- W2Ag (space group Fmmm, #69), -1.5% strain applied along the [100] axis: DFT (PBE) cell length a 3.148 angstrom, b-axis length 4.451 angstrom, lattice parameter c 14.19 angstrom, theoretical density 15.88 g/cm3, mean NN distance 2.720 angstrom, distance from tungsten to the closest atom in its first coordination shell 2.716 angstrom
- Ni3TeO6 (trinickel tellurate) (space group R3, #146), biaxially strained by -3% in the (0001) plane: DFT (r2SCAN) cell length a 4.944 angstrom, lattice parameter c 14.16 angstrom, theoretical density 6.644 g/cm3, mean NN distance 1.950 angstrom, distance from tellurium to the closest atom in its first coordination shell 1.912 angstrom, maximum distance from Te to its first-shell neighbors 1.962 angstrom [expt.: unstrained Ni3TeO6 (R3): a = 5.109, c = 13.767 Å (292 K, X-ray diffraction)]
- ordered SrHf0.5Ti0.5O3 (space group Amm2, #38), biaxially strained by -1% in the (001) plane: DFT (PBE) cell length a 7.921 angstrom, b-axis length 5.708 angstrom, lattice parameter c 5.864 angstrom, theoretical density 6.234 g/cm3, mean NN distance 2.080 angstrom, distance from hafnium to the closest atom in its first coordination shell 2.021 angstrom
- HfNbSn2S8 (space group Cm, #8), biaxially strained by +1% in the (100) plane: PBE+D3(BJ) cell length a 23.47 angstrom, b-axis length 3.608 angstrom, lattice parameter c 6.474 angstrom, theoretical density 4.813 g/cm3, mean NN distance 2.515 angstrom, distance from hafnium to the closest atom in its first coordination shell 2.535 angstrom
- K2MgZrO4 (space group F-43m, #216): DFT (PBE) cell length a 8.937 angstrom, theoretical density 2.398 g/cm3, mean NN distance 2.372 angstrom
- RuCo6Ni (space group Pm, #6): DFT (PBEsol) cell length a 4.314 angstrom, b-axis length 2.480 angstrom, lattice parameter c 8.208 angstrom, theoretical density 9.857 g/cm3, mean NN distance 2.443 angstrom, lattice parameter β (conventional cell) 99.98 deg
- Sr4As2O (space group I4/mmm, #139): DFT (PBEsol) cell length a 4.817 angstrom, lattice parameter c 16.20 angstrom, theoretical density 4.560 g/cm3, mean NN distance 2.718 angstrom [expt.: a = 4.831 Å]
- Bi2ScAlO6 (space group P4/mmm, #123), pressurized to 10 GPa: DFT (PBEsol) cell length a 5.379 angstrom, lattice parameter c 3.869 angstrom, theoretical density 8.692 g/cm3, mean NN distance 2.023 angstrom
- NaSbSTe (space group Pmm2, #25), pressurized to 2 GPa: DFT (PBE) cell length a 4.239 angstrom, b-axis length 5.677 angstrom, lattice parameter c 12.81 angstrom, theoretical density 4.918 g/cm3, mean NN distance 2.795 angstrom, distance from sodium to the closest atom in its first coordination shell 2.740 angstrom
- NiVTe4 (space group P21/m), -1.2% uniaxial strain along [010]: DFT (PBEsol) cell length a 6.159 angstrom, b-axis length 3.540 angstrom, lattice parameter c 13.09 angstrom, theoretical density 7.235 g/cm3, mean NN distance 2.565 angstrom, distance from tellurium to the closest atom in its first coordination shell 2.537 angstrom
- ScPb2NbO6 (space group Pmm2), -0.8% uniaxial strain along [010]: DFT (r2SCAN) cell length a 4.020 angstrom, b-axis length 8.023 angstrom, theoretical density 7.739 g/cm3, mean NN distance 2.038 angstrom, maximum distance from Nb to its first-shell neighbors 2.035 angstrom, mean lateral strain ε_lat 0.351 %
- TaSiC2 (space group P6_3mc, #186), +4.5% strain applied along the [1-100] axis: DFT (PBE) cell length a 3.315 angstrom, lattice parameter c 11.02 angstrom, theoretical density 7.587 g/cm3, mean NN distance 1.974 angstrom, distance from silicon to the closest atom in its first coordination shell 1.941 angstrom, maximum distance from Si to its first-shell neighbors 2.009 angstrom
- Eu5Co2C6 (space group R-3m, #166): PBE+U cell length a 5.509 angstrom, lattice parameter c 26.07 angstrom
- ordered PbS0.5Te0.5 (space group R-3m, #166), biaxially strained by +0.5% in the (11-20) plane: DFT (PBEsol) cell length a 4.372 angstrom, lattice parameter c 21.42 angstrom, theoretical density 8.101 g/cm3, mean NN distance 3.032 angstrom, distance from tellurium to the closest atom in its first coordination shell 3.195 angstrom, maximum distance from Te to its first-shell neighbors 3.204 angstrom
- Ni2AuSn (space group Fm-3m, #225): DFT (PBE) cell length a 6.203 angstrom, theoretical density 12.05 g/cm3, mean NN distance 2.686 angstrom
- PtSeTe, sheet: PBE+D3(BJ) cell length a 3.907 angstrom, mean NN distance 2.608 angstrom, thickness between the outermost atoms 12.76 angstrom, distance from platinum to the closest atom in its first coordination shell 2.587 angstrom, maximum distance from Pt to its first-shell neighbors 2.648 angstrom
- ScYAl2O6 (space group R32, #155), pressurized to 4.5 GPa: DFT (PBEsol) cell length a 5.161 angstrom, lattice parameter c 12.42 angstrom, theoretical density 4.936 g/cm3, mean NN distance 1.918 angstrom
- MgHgZnTe3 (space group Imm2, #44), -1% strain applied along the [010] axis: DFT (PBEsol) cell length a 4.463 angstrom, b-axis length 4.436 angstrom, lattice parameter c 19.19 angstrom, theoretical density 5.883 g/cm3, mean NN distance 2.713 angstrom, distance from zinc to the closest atom in its first coordination shell 2.650 angstrom
- T2-MgAl2C2 (space group P-3m1), -1.2% biaxial strain in the (0001) plane: DFT (PBEsol) cell length a 3.335 angstrom, lattice parameter c 5.800 angstrom, theoretical density 3.040 g/cm3, mean NN distance 2.081 angstrom, distance from magnesium to the closest atom in its first coordination shell 2.474 angstrom, maximum distance from Mg to its first-shell neighbors 2.797 angstrom [expt.: unstrained MgAl2C2 (P-3m1): a = 3.377, c = 5.817 Å (298 K, diffraction)]
- CaCrFeO4 (space group Pmmn, #59): PBE+U cell length a 5.997 angstrom, b-axis length 11.16 angstrom, lattice parameter c 5.169 angstrom
- diaspore-type HGaO2: DFT (PBEsol) cell length a 9.800 angstrom, b-axis length 2.975 angstrom, lattice parameter c 4.472 angstrom, theoretical density 5.232 g/cm3, mean NN distance 1.387 angstrom [expt.: a = 9.782, b = 2.971, c = 4.519 Å (303 K, diffraction, on the paper's own axes), density = 5.23 g/cm³ (orthorhombic, 298 K)]
- CdI2-type iron dibromide: rev-vdW-DF2 cell length a 3.676 angstrom, lattice parameter c 6.224 angstrom, theoretical density 4.917 g/cm3, mean NN distance 2.603 angstrom [expt.: a = 3.74 Å (CdI2 type), density = 4.64 g/cm³ (CdI2 type)]
- AgBiO2 (space group R-3m): DFT (PBEsol) cell length a 3.644 angstrom, lattice parameter c 18.92 angstrom, theoretical density 7.987 g/cm3, mean NN distance 2.122 angstrom
- CsInOS (space group Pmm2, #25), pressurized to 4.5 GPa: DFT (PBE) cell length a 3.536 angstrom, b-axis length 3.961 angstrom, lattice parameter c 7.218 angstrom, theoretical density 4.858 g/cm3, mean NN distance 2.357 angstrom, distance from cesium to the closest atom in its first coordination shell 2.764 angstrom